Within DFT (r2SCAN), BaAg2SiSe4 (I222, no. 23) is found to have a lowest zone-centre optic mode frequency (negative when imaginary) of 36.60 cm^-1.
MgHg4O5 (I-4, no. 82) was studied in DFT (r2SCAN), where its cell volume per atom equals 16.3 A^3/atom.
Cd4Hg2S4TeSe (P1) was studied in DFT (LDA), where its cell volume per atom equals 26.4 A^3/atom.
HgZn4Se2Te3 (R3m, no. 160) was studied in DFT (PBEsol) (remark: without LO-TO splitting), where its highest phonon wavenumber at q = 0 (without LO–TO splitting) equals 215 cm^-1.
WSnS4 (P-6m2, no. 187) was studied in r2SCAN0, where its calculated smallest direct gap equals 2.322 eV.
LiO (P-6m2) (at 12 GPa) was studied in DFT (PBEsol) (remark: doubtful), where its average lattice thermal conductivity at 300 K equals 14.76 W/(m·K), its c-axis κ_lat at 300 K equals 15.74 W/(m·K) and its average lattice thermal conductivity of the isotopically pure crystal at 300 K equals 14.90 W/(m·K).
VPd3Au2 (Cmmm, no. 65) was studied in hybrid DFT (HSE06) (remark: not the ground state; doubtful), where its lowest zone-centre optic mode frequency (negative when imaginary) equals 77.70 cm^-1.
Ag2CdGeSeTe3 (Cm, no. 8) was studied in hybrid DFT (HSE06), where its cell volume per atom equals 30.9 A^3/atom.
Hf6NiGe2 (P-62m, no. 189) was studied in LDA (VWN), where its calculated energy band gap equals 0.00 eV.
Within HSE03, YC (R-3m, no. 166) (keeping the YB lattice) is found to have a calculated energy band gap of 0.00 eV.
Within PET-OMAD-S (machine-learned potential), Hf2TaNb3C4 (C2, no. 5) is found to have an isotropic shear modulus μ (Hill approximation) of 141.7 GPa, a VRH Young's modulus of 346.4 GPa, a max. Γ phonon freq. (computed cell) of 672.5 cm^-1, an excess enthalpy over a mechanical mixture of Immm HfNb2C2 and Immm HfTa2C2 of -1.913 meV per atom, an isotropic Poisson ratio (VRH) of 0.223 and a longitudinal wave velocity of the polycrystalline aggregate of 6.115 km/s.
BiGaO3 (Cm, no. 8) was studied in r2SCAN+D4, where its calculated energy band gap equals 2.63 eV.
ZnAg (P4/nmm, no. 129) was studied in vdW-DF3-opt1, where its cell volume per atom equals 15.4 A^3/atom. Experimentally, ZnAg (Pm-3m) has a volume of 15.72 Å³/atom (diffraction).
Within DFT (PBEsol), Cs2SrMgI2Br4 (I4/mmm, no. 139) is found to have a calculated smallest direct gap of 3.680 eV.
Within DFT (LDA), FeB-type HfSi (Pnma, no. 62) (at 7.5 GPa) is found to have a density of states within about 0.2 eV of the Fermi energy of 0.224 states/eV per atom.
Cd4SSeTe2 (I-42m, no. 121) was studied in WC (remark: doubtful: it includes the strain energy of another functional's geometry), where its heat of formation equals -0.46 eV atom⁻¹.
Cd4Zn3Te7 (R3m) was studied in hybrid DFT (HSE06), where its calculated smallest direct gap equals 1.619 eV.
Within HSE03, B2NP (P-4m2, no. 115) (+2% strain along [001], no Poisson relaxation) is found to have a calculated energy band gap of 1.24 eV.
Within DFT (r2SCAN), HfSnO4 (C2/c, no. 15) ((100)-plane biaxial strain: -0.75%) is found to have a total (electronic + ionic) dielectric constant of 21.0.
ZrTi2Ni3Si3 (P3m1, no. 156) was studied in DFT (PBEsol), where its calculated smallest direct gap equals 0.967 eV.
Rb2MnI5Br (I4mm, no. 107) was studied in SevenNet-l3i5 (machine-learned potential), where its C44 equals 3.78 GPa, its isotropic Poisson ratio (VRH) equals 0.372, its longitudinal wave velocity of the polycrystalline aggregate equals 1.752 km/s, its shear sound speed (polycrystalline) equals 0.792 km/s and its Debye temperature from elastic constants equals 77.98 K.
HfNi2P2 (I4/mmm, no. 139) was studied in HSEsol, where its C33 equals 337.8 GPa, its C44 equals 82.62 GPa, its isotropic Poisson ratio (VRH) equals 0.333, its longitudinal wave velocity of the polycrystalline aggregate equals 5.836 km/s, its shear sound speed (polycrystalline) equals 2.923 km/s and its Debye temperature from elastic constants equals 422.2 K.
Within DFT (PBEsol), LaPdGaSn (R3m) (on the lattice of LaPdGaAl) is found to have a density of states within about 0.2 eV of the Fermi energy of 0.526 states/eV per atom, a Fermi-surface average of vF of 4.863 10⁵ m/s, a free-carrier plasma energy averaged over all directions of 4.231 eV, an unscreened plasma energy in the basal plane of 4.551 eV, an unscreened plasma frequency along c of 3.504 eV and a bulk resistivity × MFP, directional mean of 14.67 10⁻¹⁶ Ω m².
Within DFT (PBEsol), Ti2V2CN (Imm2, no. 44) is found to have a heat of formation of -0.93 eV atom⁻¹.
Mg6GaSn (Amm2, no. 38) was studied in PET-MAD-S 1.6 (machine-learned potential), where its cell volume per atom equals 21.7 A^3/atom.
Within MACE-MPA-0+D3(BJ) (machine-learned potential), rutile TiO2 (P42/mnm) is found to have a max. Γ phonon freq. (computed cell) of 783.2 cm^-1.
Within DFT (r2SCAN), Ba2GeO4 (I4/mmm, no. 139) (-1% uniaxial deformation along [001]) is found to have a calculated smallest direct gap of 3.634 eV.
Within rVV10, Mn3MoS8 (R-3m, no. 166) (remark: doubtful) is found to have a B0 of 37 GPa.
Within r2SCAN+D3(BJ), CaSc2ZrO6 (R3, no. 146) (at 7.5 GPa) is found to have a calculated smallest direct gap of 5.095 eV.
WAg5 (R32) was studied in HISS, where its B0 equals 125 GPa.
hexagonal CdSe (at 6 GPa) was studied in DFT (PBEsol) (remark: without LO-TO splitting), where its highest phonon wavenumber at q = 0 (without LO–TO splitting) equals 216 cm^-1.
Within DFT (r2SCAN), Hg7Se3Te4 (R3m, no. 160) is found to have a heat of formation of -0.21 eV atom⁻¹.